crystal, space group, system, functional, remark, result, experiment
AlBN2, "Pmmn, orthorhombic", -, rev-vdW-DF2, -, enthalpy of formation -0.99 eV/atom, -
AgNbP2Se6, "C2, monoclinic", -, PBE+D3(BJ), -, "mass density 5.305 g cm⁻³; average nearest-neighbor distance ⟨dNN⟩ 2.331 Å; unit-cell parameter a 6.224 Å; b-axis length 11.72 Å; unit-cell parameter c 6.584 Å; ∠(a, c) of the conventional cell 106.2 degrees", -
CsCl-type NiTi, -, -, DFT-PBE, without LO-TO splitting, highest Γ-point phonon frequency 203 cm⁻¹, -
As4In5P, "I-4m2, tetragonal", +4.5% isotropic strain within the (001) plane, DFT-PBE, -, unit-cell parameter a 4.544 Å; unit-cell parameter c 29.12 Å; mass density 4.996 g cm⁻³; average nearest-neighbor distance ⟨dNN⟩ 2.693 Å; minimum distance from In to its nearest neighbors 2.654 Å; maximum distance from In to its first-shell neighbors 2.712 Å, -
rhombohedral BiFeO3, R3c, +1.5% biaxial strain in the (0001) plane, DFT-r2SCAN, -, largest local magnetic moment (spin contribution) 3.950 μ_B, "unstrained BiFeO3 (rhombohedrally distorted perovskite, R3c): ordered moment 4.11 μB (single crystal, for Fe)"
InSbTe3, -, "sheet, +0.8% biaxial strain in its plane", DFT-PBE, doubtful, ionization energy 5.24 eV, -
O6Sr2TiZr, "Fm-3m, cubic", -, DFT-PBE, doubtful, hole eff. mass (directional harmonic avg.) 1.243 mₑ, -
wurtzite CdTe, -, +1% isotropic strain within the (0001) plane, revPBE, -, energy difference ΔE with respect to the unstrained lattice 1.330 meV per atom; avg. in-plane stress (+ = tension) 0.528 GPa, -
Li2La2Si3O10, I4/mmm, -, mBJ, -, hole eff. mass (directional harmonic avg.) 1.201 mₑ, -
C2SiTi, "P3m1, trigonal", -, revTPSS, doubtful, electron band mass 1.01 mₑ, -
Ce3O8Sn, "C2/m, monoclinic", -, DFT-r2SCAN, -, average volume per atom 12.8 Å^3/atom, -
PtS2Se2Ti, "P-3m1, trigonal", -, GFN1-xTB (tight binding), doubtful: it relaxed to a cell whose proportions differ from the given one's by over 8%, DOS within ~0.2 eV of EF 0.859 states/eV per atom, -
α-Ti, P63/mmc, +0.5% uniaxial strain along [1-100], DFT-r2SCAN, -, average volume per atom 17.3 Å^3/atom, unstrained Ti (P63/mmc): volume 17.64 Å³/atom (diffraction)
CsGaS2-mC16, -, -0.5% uniaxial deformation along [010], PBE+D4, -, "theoretical direct gap Eg,dir 3.125 eV", -
NbO4Ti, "Pmn2_1, orthorhombic", -2.4% isotropic strain within the (100) plane, DFT-PBEsol, -, DOS within ~0.4 eV of EF 0.484 states/eV per atom; energy difference ΔE with respect to the unstrained lattice 16.46 meV per atom; avg. in-plane stress (+ = tension) -9.431 GPa, -
Ti3P-type SiTa3, -, +1.6% uniaxial deformation along [001], PET-OMAD-S (machine-learned potential), -, average volume per atom 16.6 Å^3/atom, -
MoSi2-type Au2Al, I4/mmm, at 16 GPa, SevenNet-0 (machine-learned potential), without LO-TO splitting, highest Γ-point phonon frequency 232 cm⁻¹, -
Sn4P3, R-3m, -, MACE-MPA-0 (machine-learned potential), -, average volume per atom 23.7 Å^3/atom, -
AlMoCo4, F-43m, -, EAM (force field), -, bulk modulus B 143 GPa, -
TiWZn6, "P4/mmm, tetragonal", -, PET-OMat-S (machine-learned potential), -, average volume per atom 14.7 Å^3/atom, -
AlAsIn4P4, "Imm2, orthorhombic", -, MACE-MPA-0 (machine-learned potential), -, VRH shear modulus G 29.90 GPa; modulus of elasticity (Hill average) 78.49 GPa; Poisson's ratio from the Hill-averaged bulk and shear moduli 0.313; empirically predicted hardness HV 4.515 GPa; longitudinal wave velocity of the polycrystalline aggregate 4.999 km s⁻¹; polycrystalline transverse sound velocity 2.610 km s⁻¹, -
beta-cristobalite O2Si, "Fd-3m, cubic", -, TPSS, -, enthalpy of formation -2.89 eV/atom, "formation enthalpy -905.5 kJ/mol (high cristobalite, 298 K)"
InS, "C2/m, monoclinic", -, WC, -, "theoretical direct gap Eg,dir 1.387 eV", "InS (β, orthorhombic): smallest direct gap 2.58 eV"
HfNbC2, P-6m2, -, AM05, -, theoretical Eg 0.00 eV, -